Calculated properties

| Formula | Space group | System | experiment | Functional | Remark | Result |
|---|---|---|---|---|---|---|
| Ca2CuF8 | C2/m, #12 | +3% (010) biaxial strain, out-of-plane dimension fixed | - | PBEsol+DMFT | - | largest screened d-shell local moment in the paramagnetic phase 0.882 μ_B; largest instantaneous d-shell magnetic moment 1.286 μ_B; mass enhancement factor 3.231 |
| MoO6Sr3 | P21/c, #14 | - | - | HSE06 | - | calculated direct band gap 3.885 eV |
| Ag2O4PbSn | P-6m2, #187 | - | - | r2SCAN | - | hole conductivity effective mass (directional harmonic mean) 0.731 m₀ |
| Al4As3N | Amm2, #38 | - | - | r2SCAN | - | calculated energy band gap 0.0 eV |
| Mo2NiRh | P4/mmm, #123 | - | - | RPA@r²SCAN | - | heat of formation 0.0 eV atom⁻¹ |
| CuNiSr2 | P63/mmc, #194 | - | - | optB86b-vdW | doubtful: it includes the strain energy of another functional's geometry | heat of formation -0.1 eV atom⁻¹ |
| BBe2H2KO3 | R32, #155 | fixed KBe2BO3F2 cell | - | PBEsol | - | electron effective mass 0.74 m₀ |
| Co2LiSbSe4 | I-42m, #121 | (001)-plane biaxial strain: -0.5% | - | PET-OMAD-S (machine-learned potential) | - | cell volume per atom 22 Å³ per atom |
| 2H-YCuO2 | P63/mmc | -4.5% biaxial strain in the (0001) plane, other dimensions held | - | HSE06 | - | calculated direct band gap 4.084 eV; median ħω of optical transitions 9.287 eV; energy relative to the unstrained structure 57.16 meV per atom; ⟨σ_∥⟩ (tension positive) -14.13 GPa |
| barium silicide (BaSi2) | P4332, #212 | +2.4% (001) biaxial strain, out-of-plane dimension fixed | BaSi2 (Pnma): smallest direct gap = 1.39 eV (film, 500 nm, 295 K, direct absorption edge from photocurrent spectrum) | HSE06 | - | calculated direct band gap 0.388 eV; energy relative to the unstrained structure 11.28 meV per atom; ⟨σ_∥⟩ (tension positive) 2.889 GPa |
| CoCuNb2 | I4/mmm, #139 | - | - | PBEsol | - | electronic density of states near the Fermi level (within about 0.2 eV) 0.892 states/eV per atom; Hill shear modulus 47.13 GPa; isotropic Young's modulus in the Voigt–Reuss–Hill (VRH) scheme 130.9 GPa; C11 227.4 GPa; C12 216.3 GPa; C13 153.8 GPa |
| FeMn3Ni3 | R3m, #160 | +1.6% strain along the [0001] axis, no transverse cell relaxation | - | PBEsol | - | electronic density of states near the Fermi level (within about 0.2 eV) 1.548 states/eV per atom; energy relative to the unstrained structure 4.141 meV per atom; σ_uniaxial (tensile > 0) 7.805 GPa |